CaRuZn (space group C2/m), Hf substituting for Ca, 1 in 12; DFT-r2SCAN; a-axis lattice constant 9.246 Å; unit cell dimension b 5.384 Å; length of lattice vector c 5.172 Å; mean distance between the dopant and its 16 nearest neighbours 3.108 Å; ΔV_atom/V_atom -1.019 %
hexagonal ZnNiCe (space group P-62m); DFT-r2SCAN; a-axis lattice constant 7.010 Å; length of lattice vector c 3.801 Å [measured: a = 7.141, c = 3.888 Å]
orthorhombic SrS3 (strontium trisulfide) (space group Aea2), (100) face, 16.9 Å thick film; DFT-HSE06; calculated band gap 2.17 eV
monoclinic GaInNAs (space group Cm), C_N defect (next to 1 Ga and 3 In), 1 out of 8; HSEsol; density of electronic states g(E) within roughly 0.4 eV on either side of the Fermi level 0.120 states/eV per atom
monoclinic Zn2Ag2TeO6 (space group C2/m), (010) face, 13.8 Å thick film; r2SCAN+D3(BJ); conduction band minimum below the vacuum level 4.00 eV
trigonal MoCsTeO6 (space group P312), (11-20) face, 8.0 Å thick film; DFT-PBEsol; work function 5.71 eV
CdZnO2 (space group Cmc21); HSE12; calculated direct gap E_g,dir 1.810 eV
L12-ordered Cu3Ag; DFT-PBEsol; mean atomic volume 12.7 Å^3/atom
tetragonal Rh2MnSb, (100) face, 4.1 Å thick film; r2SCAN+rVV10; work function 4.35 eV
monoclinic ZnHgSe2 (space group Cm), (010) face, 10.3 Å thick film; SG4; calculated band gap 0.89 eV
tetragonal CuAu2Sc3 (space group P4/mmm), (101) face, 12.6 Å thick film; DFT (LDA); density of electronic states g(E) within roughly 0.2 eV on either side of the Fermi level 0.723 states/eV per atom
orthorhombic NbY3O7 (space group C2221); DFT (LDA) (remark: doubtful: it includes the strain energy of another functional's geometry); ΔH_f -3.90 eV atom⁻¹
monoclinic FeCaO2Cl (space group C2/m), (100) face, 18.7 Å thick film; DFT-r2SCAN (remark: not the ground state); surface energy 0.74 J m⁻²
trigonal Pd12Ti3Zr (space group P-3m1); EAM (force field); Voigt–Reuss–Hill shear modulus 32.69 GPa; aggregate Young's modulus Y (VRH) 91.09 GPa; Γ-point frequency of the computational cell's topmost phonon branch 243.0 cm⁻¹; TiPd3–ZrPd3 mixing energy (P63/mmc endmembers as reference) -5.013 meV/atom; ν_H 0.393; speed of sound (longitudinal, polycrystalline) 4.367 km s⁻¹
orthorhombic Pd5Si (space group Cmcm), neutral V_Pd defect (next to 2 Si), supercell size: 36 atoms, chemical potential limit: Pd-rich; DFT-HSE06 (remark: doubtful: it includes the strain energy of another functional's geometry); defect formation enthalpy ΔH_f 1.97 eV
monoclinic Ni2Co3Fe5 (space group C2/m); EAM (force field); mean atomic volume 11.4 Å^3/atom
tetragonal Pt3MnY2Si4 (space group P-4m2), Mg_Mn defect, 1 out of 4; HSE12s; density of electronic states g(E) within roughly 0.4 eV on either side of the Fermi level 0.283 states/eV per atom; spin polarization around the Fermi energy 0.95 %; net μ_spin per cell 12.37 μB; maximum local spin moment 4.279 μB
tetragonal ZnPt4Sc5 (space group P4/mmm), (110) face, 9.4 Å thick film; DFT-PBEsol; density of electronic states g(E) within roughly 0.2 eV on either side of the Fermi level 0.669 states/eV per atom
trigonal Pt2ZrS2Te4 (space group P3m1), neutral Zr_Pt defect (next to 6 Te), relative to the pure elements, supercell of 36 atoms; rev-vdW-DF2; defect formation enthalpy ΔH_f -0.74 eV
tetragonal Cu4Ni4Pd (space group I4/mmm), (110) face, 10.7 Å thick film; HISS (remark: doubtful: it includes the strain energy of another functional's geometry); surface energy 0.73 J m⁻²
Zr2ScN3, (10-10) slab, thickness ≈ 11 Å, indexed as {211} in the underlying cubic cell, O substituted for the outermost N; DFT (LDA); work function 3.94 eV
monoclinic Pd6Pt6S23Cl (space group Cm); r2SCAN+D3(BJ); a-axis lattice constant 14.94 Å; unit cell dimension b 10.55 Å; length of lattice vector c 11.18 Å
Sr4SnO6 (space group R-3c), In substituting for Sn, 1 in 4; r2SCAN+rVV10 (remark: doubtful: it includes the strain energy of another functional's geometry); energy of substitution 2.50 eV
triclinic Cd2SSe (space group P-1), neutral V_S defect (site 1 of 2), relative to the pure elements, supercell of 36 atoms; PET-OMat-S (machine-learned potential); defect formation enthalpy ΔH_f 1.61 eV